According to LDA, a freestanding sheet of 1T-NbSe2 (P-3m1) (2 layers) has a work function Φ of 5.27 eV. Measurements on NbSe2 (P63/mmc) find a work function of 5.9 eV. According to r2SCAN, P substituting for O (next to 1 Ga and 3 In) in GaZnInO4 (R3m) (1 in 16) has a lattice constant a of 3.342 angstrom, a c of 26.56 angstrom, an average distance from the impurity site to the 4 nearest atoms of 2.392 angstrom and a volumetric strain based on volume per atom of 5.072 %. According to r2SCAN, a neutral zinc-on-silver antisite (Zn_Ag) in hexagonal ZnAg3 intermetallic (P63/mmc) (24-atom cell) (remark: doubtful) has a N(E) within ~0.4 eV of EF of 0.251 states/eV per atom. According to PET-MAD-S 1.6 (machine-learned potential), monoclinic gallium aluminum sulfide (GaAlS3) (C2/m) has a G_VRH of 43.03 GPa, a polycrystalline Young's modulus (Hill) of 109.3 GPa, a Poisson's ratio (Voigt–Reuss–Hill average) of 0.270, a polycrystalline longitudinal elastic wave velocity vl of 6.360 km s⁻¹, an isotropic aggregate VS of 3.571 km s⁻¹ and a Debye temperature (elastic) of 443.5 K. At the PBEsol level, a neutral cobalt-on-aluminum antisite (Co_Al) in cubic TiCo4Al intermetallic (F-43m) (24-atom cell, from the pure elements) (remark: doubtful: the cells may be in different spin or electronic states, so their differences needn't come from the stated change) shows a formation energy of 1.26 eV. According to PBEsol, substitutional antimony on the tin site (Sb_Sn) (site 2 of 2) in orthorhombic ordered Sn0.75Ge0.25O2 (Immm) (1 in 6) has a substitutional energy of 1.33 eV. According to PBEsol, a neutral vacancy on the hydrogen sublattice (V_H) (next to 1 Ce, 10 H and 3 Y) in trigonal yttrium cerium hydride (Y2CeH9) (P-3m1) (36-atom cell, from the pure elements) has a formation energy of 0.32 eV. According to PBEsol, a neutral vacancy on the iridium sublattice (V_Ir) (next to 11 Ir and 1 Ru) in monoclinic RuIr6 intermetallic (C2/m) (28-atom cell) has a N(E) within ~0.4 eV of EF of 0.952 states/eV per atom. At the PBE level, a neutral vacancy on the silicon sublattice (V_Si) (site 2 of 2) in trigonal MoSiC2 (P3m1) (32-atom cell, from the pure elements) (remark: doubtful: it includes the strain energy of another functional's geometry) shows a formation energy of 6.20 eV. According to PW91, the (101) surface of tetragonal strontium iron arsenide (SrFe2As2) (I4/mmm) (3.7 Å film) (remark: doubtful) has an ionization energy of 4.54 eV. According to r2SCAN, the (0001) surface of hcp Lu (5.5 Å film) (remark: doubtful: it includes the strain energy of another functional's geometry) has a γ_surf of 1.21 J m⁻². According to LDA, CrMo5Si2 (P-4m2) (remark: doubtful: it includes the strain energy of another functional's geometry) has a ΔEf of -0.27 eV/atom. According to r²SCAN+rVV10, monoclinic ordered MoTe1.5S0.5 (Cm) has a lattice constant a of 28.58 angstrom, a lattice constant b of 3.444 angstrom, a c of 5.953 angstrom, a crystal density of 7.014 g cm⁻³, a mean nearest-neighbor separation of 2.563 angstrom and a β (conventional cell) of 101.3 °. According to r2SCAN, the (11-20) surface of CdZnO2 (P3m1) (6.8 Å film) has a CBM depth below vacuum of 4.69 eV. According to PBEsol, a (11-20) film of GaAlP2 (about 8 Å thick ({110} on the underlying cubic axes), with As for the outermost P) has a calculated direct band gap of 1.473 eV. At the r2SCAN level, substitutional chlorine on the oxygen site (Cl_O) (site 2 of 4) in rhombohedral cadmium zinc oxide (CdZn2O3) (R3) (1 in 12) shows a lattice constant a of 5.915 angstrom, a c of 16.81 angstrom, an average distance from the impurity site to the 4 nearest atoms of 2.588 angstrom and a volumetric strain based on volume per atom of 6.720 %.